DFT results

With DFT-PBE, we obtain for TiSnO4 (I-4m2) (remark: doubtful: it includes the strain energy of another functional's geometry) an E_f of -2.13 eV atom⁻¹.
In the lab, NaO3Br (P213) shows a formation enthalpy of -334.1 kJ/mol (298.15 K, National Bureau of Standards evaluation of thermochemical measurements). With DFT-PBEsol, we obtain for cubic NaO3Br (P2_13) an E_f of -0.71 eV atom⁻¹.
Calculations on rhombohedral InScGe2Sb2Te8 (R3m) with PET-OMat-S (machine-learned potential) (remark: doubtful: it includes the strain energy of another functional's geometry) yield an E_f of -0.32 eV atom⁻¹.
Experiment gives TiN (Fm-3m) a formation enthalpy of -337.86 kJ/mol (298 K). With DFT-PBE, we obtain for rock-salt TiN (Fm-3m) (remark: doubtful: it includes the strain energy of another functional's geometry) an E_f of -1.75 eV atom⁻¹.
Calculations on monoclinic Y2LuLaN3F3 (Pm) with PET-MAD-S 1.6 (machine-learned potential) yield an E_f of -2.76 eV atom⁻¹.
With DFT-r2SCAN, we obtain for triclinic ordered Sn0.5Si0.5S0.25Se1.75 (P1) an E_f of -0.48 eV atom⁻¹.
Calculations on rhombohedral ordered Mg0.5Hg0.5Se0.5Te0.5 (R3m) with LAK (remark: doubtful: it includes the strain energy of another functional's geometry) yield an E_f of -0.60 eV atom⁻¹.
In experiments on Hg2K (Imma), the formation enthalpy is -20 kcal/mol (298 K). Calculations on orthorhombic Hg2K (Imma) with DFT (LDA) (remark: doubtful: it includes the strain energy of another functional's geometry) yield an E_f of -0.28 eV atom⁻¹.
Calculations on orthorhombic BiCa4SbO (Cmcm) with rSCAN (remark: doubtful: it includes the strain energy of another functional's geometry) yield an E_f of -1.78 eV atom⁻¹.
Calculations on a sheet of WReS4 (Cm) (1 layer) with PBE+D3(BJ) yield an E_f of -0.58 eV atom⁻¹.
With BLYP, we obtain for orthorhombic ordered Ba0.5Ca0.5Si2 (C222_1) (remark: doubtful: it includes the strain energy of another functional's geometry) an E_f of -0.24 eV atom⁻¹.
With RPBE, we obtain for orthorhombic ordered SrZr0.5Ti0.5O3 (Pmm2) an E_f of -3.12 eV atom⁻¹.